Task: estimate the r2SCAN result for tetragonal YNbO4 [I41/a] (at 2 GPa).
Answer: cell volume per atom 12 Å3/atom
When YNbO4 (C2/c) at ambient pressure is measured, the volume is 12.22 Å³/atom (diffraction).

Task: estimate the HSE06 result for MnPtP (manganese platinum phosphide) [P4/nmm, No. 129].
Answer: calculated energy band gap 0.0 eV